Calculated properties

- Al<sub>3</sub>InN<sub>4</sub> in P-43m, external pressure of 3 GPa: PBE calculated band gap 2.48 eV
- ScCuS<sub>2</sub> in P3m1, uniaxial strain ε = -2.4% along [0001]: RPBE energy relative to the unstrained cell 3.921 meV/atom, uniaxial stress, positive in tension -2.657 GPa
- cubic CsPbBr<sub>3</sub>, [001]–[110] shear strain: +2.25%: LAK hole mass (harmonic mean over directions) 0.220 m_e, energy relative to the unstrained cell 0.279 meV/atom, shear stress 0.090 GPa [experiment: unstrained CsPbBr3 (Pnma): hole mass = 0.26 m_e (angle-resolved photoelectron spectroscopy)]
- AlGaO<sub>3</sub> in R3c, under biaxial strain of +2.4% in the (0001) plane: r²SCAN calculated band gap 4.34 eV [experiment: AlGaO3 (alloy, R-3c): band gap = 6.45 eV (film, XPS energy-loss onset)]